Computed values

crystal	symmetry	system	theory	volume per atom [Å³/atom]	observed
ordered Ta<sub>0.25</sub>Nb<sub>0.75</sub>Mo	Pmmm, #47	-	DFT-r2SCAN	16.7	-
Pd<sub>4</sub>Cu	Fmmm, #69	-	EAM (force field)	14.2	-
K<sub>2</sub>In<sub>2</sub>Si<sub>3</sub>GeO<sub>12</sub>	P1, #1	-	DFT-HSE06	12.7	-
FeNi<sub>3</sub>	I4/mmm, #139	-	MACE-MPA-0 (machine-learned potential)	11.2	FeNi3 (Pm-3m): volume = 11.14 Å³/atom (diffraction)
GaAl<sub>2</sub>N<sub>3</sub>	Imm2, #44	P = 10 GPa	DFT-r2SCAN	10.3	-
Cd2Hg2SeS2Te	Pm	-	Hartree-Fock	31.0	-
CaNiSn	P4/nmm, #129	-	DFT-r2SCAN	22.4	-
ZrVBi	I4/mmm, #139	-	HSE12s	21.9	-
TiRuGe	P-62m, #189	-	DFT-PBEsol	14.7	-
LuSc<sub>2</sub>S<sub>4</sub>	C2/m, #12	-	r²SCAN+SOC	20.9	-
ilmenite-type CaSnO<sub>3</sub>	-	-	DFT (LDA)	13.1	volume = 13.29 Å³/atom (diffraction)
ZnNi	R-3m, #166	-	DFT-PBEsol	12.3	ZnNi (Pm-3m): volume = 12.30 Å³/atom (diffraction)